According to PET-OMat-S (machine-learned potential), MnTe2 in Pa-3 has a Voigt–Reuss–Hill shear modulus of 50.74 GPa, a polycrystalline Young's modulus (Hill) of 120.1 GPa, an elastic stiffness constant C11 of 154.0 GPa, an elastic stiffness constant C12 of 17.93 GPa, an elastic stiffness constant C44 of 41.63 GPa and a νH of 0.184.
According to DFT (r2SCAN), Ta5AlSiC3 in R3m has a N(E) within ~0.2 eV of EF of 0.335 states/eV per atom.
According to optB88-vdW, cubic ReO3 in Pm-3m (pressurized to 10 GPa) (remark: doubtful) has a N(E) within ~0.2 eV of EF of 0.211 states/eV per atom.
At the PET-OMat-S (machine-learned potential) level, V2Ir3Cu3 in P-4m2 (pressurized to 10 GPa) shows an atomic volume of 12.7 Å^3/atom.
According to DFT (PBEsol), Zr6CuZn in Pm-3 has a mass per unit volume of 7.180 g/cm3, an average nearest-neighbour interatomic distance of 2.761 Å, a unit-cell parameter a of 5.388 Å and a mean distance between the copper site and the 12 closest atoms of 3.008 Å.
Experimentally, unstrained Ru (P63/mmc) has a volume of 13.55 Å³/atom (diffraction). According to DFT (PBEsol), hcp Ru in P6_3/mmc ((10-10) biaxial strain, ε = -0.75%) has an atomic volume of 13.2 Å^3/atom.
At the DFT (PBEsol) level, Cu6Zn in R-3m ((0001) biaxial strain, ε = -1.5%) shows an atomic volume of 11.4 Å^3/atom.
Measurements on Zn2SiO4 (R-3) find a volume of 12.46 Å³/atom (diffraction). According to DFT (PBEsol), cubic spinel Zn2SiO4 has an atomic volume of 9.7 Å^3/atom.